AlCu in #2 / DFT-PBE / volume: 14.2 Å³ per atom [lab value: AlCu (C2/m): volume = 14.03 Å³/atom (diffraction)]
Sc3GaO6 in #146, under uniaxial strain of +2.4% in the [1-100] direction / DFT (LDA) / volume: 10.9 Å³ per atom
IrNi3Cu2Al4 in #156 / DFT-PBEsol / density of states within about 0.2 eV of the Fermi energy: 0.513 states/eV per atom
Cd2Hg2S3Se in R3m / DFT-PBE / calculated VBM–CBM gap: 0.00 eV
Sr2HfZrO6 in #87, +1.6% biaxial strain parallel to (001) / hybrid DFT (HSE06) / calculated lowest direct bandgap: 5.468 eV
Ga3AlO6 in R3 / MACE-MPA-0 (machine-learned potential) / volume: 9.6 Å³ per atom
SnSiO4 in #5, +2% biaxial strain parallel to (010) / MACE-MPA-0 (machine-learned potential) / strain energy: 1.835 meV/atom / direction-averaged in-plane stress σ_ip (positive for tension): 0.797 GPa
Sr2ZrSnO6 in P4mm / rev-vdW-DF2 (remark: doubtful: it includes the strain energy of another functional's geometry) / heat of formation: -2.96 eV per atom
Mo3InTe3 in P63/m, -1% uniaxial strain along [11-20] / DFT-PBE / volume: 26.3 Å³ per atom
FeMnCdPb in #99, under 6 GPa pressure / MACE-MPA-0 (machine-learned potential) / volume: 17.1 Å³ per atom
KInHf2O6 in #123 / WC (remark: doubtful: the gap is so narrow that the bands may be crossed or inverted) / calculated lowest direct bandgap: 0.362 eV
alpha-HgI2 in P42/nmc / PBE+D3(BJ) (remark: without LO-TO splitting) / highest-frequency Γ mode without LO–TO splitting: 131 cm⁻¹ [lab value: highest zone-centre phonon = 144 cm⁻¹ (red, single crystal, B1g mode; some weaker modes not observed, Raman)]
TiPtS2Se2 in #6 / PBE+D3(BJ) (remark: without LO-TO splitting) / highest-frequency Γ mode without LO–TO splitting: 373 cm⁻¹
Mg4Hg2SeSTe4 in C2 / PET-OMat-S (machine-learned potential) (remark: without LO-TO splitting) / highest-frequency Γ mode without LO–TO splitting: 301 cm⁻¹
TaVS5 in #10 / PET-MAD-S 1.6 (machine-learned potential) (remark: without LO-TO splitting) / highest-frequency Γ mode without LO–TO splitting: 413 cm⁻¹
TaOS in #31 / DFT-PBEsol / ρ_calc: 8.310 g cm⁻³ / mean nearest-neighbour (NN) spacing: 2.105 Å / a: 3.098 Å / b-axis length: 5.643 Å / lattice constant c: 5.234 Å / S-site bond length averaged over the 3 nearest neighbours: 2.423 Å
Sn3Al in #123 / PBE+SOC / density of states within about 0.2 eV of the Fermi energy: 0.529 states/eV per atom
YPt2Ga2 in #139, constrained to the YPt2Si2 lattice / DFT-PBE / density of states within about 0.2 eV of the Fermi energy: 0.625 states/eV per atom
WTeSe, sheet / rev-vdW-DF2 / EA: 3.56 eV
La2ScAlO6 in #225 / MACE-MPA-0 (machine-learned potential) (remark: without LO-TO splitting) / highest-frequency Γ mode without LO–TO splitting: 768 cm⁻¹
wolframite-type MgWO4 in #13, +1.6% (100) biaxial strain, out-of-plane dimension fixed / DFT-PBEsol / mean nearest-neighbour (NN) spacing: 1.892 Å / minimum distance from W to its nearest neighbors: 1.809 Å / distance from W to its farthest first-shell neighbor: 2.138 Å
Pb2ZrTiO6 in #99, -3% (001) biaxial strain, out-of-plane dimension fixed / DFT-PBE / strain energy: 24.61 meV/atom / direction-averaged in-plane stress σ_ip (positive for tension): -9.839 GPa
Y2GaN3 in #156 / SevenNet-l3i5 (machine-learned potential) / B_0: 113 GPa
BaCoOSe in #63, +2.4% biaxial strain parallel to (001) / DFT-PBEsol / magnetic moment: 0.73 μB per atom
IrNi7Si8 in #8, under 2 GPa pressure / GFN1-xTB (tight binding) (remark: doubtful: it relaxed to a cell whose proportions differ from the given one's by over 8%) / volume: 13.8 Å³ per atom
B7N6P in #119 / DFT (LDA) (remark: doubtful: it includes the strain energy of another functional's geometry) / heat of formation: -1.42 eV per atom
AgF2H in #166 / SevenNet-l3i5 (machine-learned potential) / volume: 14.9 Å³ per atom
HfSnS2Se2, sheet / MACE-MPA-0 (machine-learned potential) / heat of formation: -0.89 eV per atom
LaNiZn2 in Cmmm, +2.4% uniaxial strain along [010] / DFT-PBEsol / density of states within about 0.2 eV of the Fermi energy: 0.630 states/eV per atom / uniaxial stress (tension positive): 1.710 GPa
TaPt3 in #59, -1% biaxial strain parallel to (001) / DFT (r2SCAN) / a: 4.544 Å / b-axis length: 5.515 Å / lattice constant c: 4.940 Å / ρ_calc: 20.55 g cm⁻³ / mean nearest-neighbour (NN) spacing: 2.757 Å / minimum distance from Pt to its nearest neighbors: 2.756 Å [lab value: TaPt3 (Pmmn): a = 4.56, b = 5.538, c = 4.874 Å (diffraction, on the paper's own axes)]
K2TaNbO6 in #160 / r²SCAN+rVV10 (remark: doubtful: it includes the strain energy of another functional's geometry) / heat of formation: -2.94 eV per atom
Mo4SSe4Te3 in P3m1, +3% biaxial strain in the (0001) plane / PBE+D3(BJ) / volume: 22.0 Å³ per atom